Simulation summary

RuSn2 in #140, biaxial ε∥ = -0.8%, (100) plane by PET-OMat-S (machine-learned potential) → volume 20 Å^3/atom [measured: unstrained RuSn2 (I4/mcm): volume = 19.37 Å³/atom (diffraction)]